hafnium tantalum carbide HfTaC₂ (P4/mmm) by r²SCAN => volume per atom 11.7 Å³ per atom
barium gallium hydride BaGa₂H (P3m1) by r²SCAN => volume per atom 21.6 Å³ per atom
intermetallic MgAl₇ (Fm-3m) by r²SCAN => volume per atom 16.6 Å³ per atom
PtSn₃Se₄S₄ (R-3m) by r2SCAN+rVV10 => volume per atom 23.8 Å³ per atom
GaSiSe (P-3m1) by r2SCAN+D4 => volume per atom 23.2 Å³ per atom
Hf₂TaC₂P (P6₃mc) by r²SCAN => volume per atom 13.6 Å³ per atom
diamond cubic elemental silicon (Fd-3m) by r²SCAN => volume per atom 20.2 Å³ per atom; vs lab value: volume 20.02 Å³/atom (298 K, diffraction)
titanium(IV) pyrophosphate (Pc) by r2SCAN+rVV10 => volume per atom 13.5 Å³ per atom
Ca7Ge4Cl28 (P-1) by r2SCAN+rVV10 => volume per atom 29.6 Å³ per atom
Fe3Rh2TeSe12 (P2/m) by r²SCAN => volume per atom 19.2 Å³ per atom
titanium niobium oxide TiNb₃O (P4/nmm) by GGA-PBEsol => volume per atom 14.4 Å³ per atom
manganese chromium vanadium oxide MnCrVO₆ (P-42₁m) by HSEsol => volume per atom 9.2 Å³ per atom
orthorhombic chromium monoboride by r²SCAN => volume per atom 8.3 Å³ per atom; vs lab value: volume 8.50 Å³/atom (diffraction)
NaMoIO6 (P21212) by r2SCAN+rVV10 => volume per atom 13.8 Å³ per atom
TiGe7O16 (Fmmm) by r²SCAN => volume per atom 9.4 Å³ per atom
Cs₇Rb₂OTe (Cmcm) by r²SCAN => volume per atom 79.6 Å³ per atom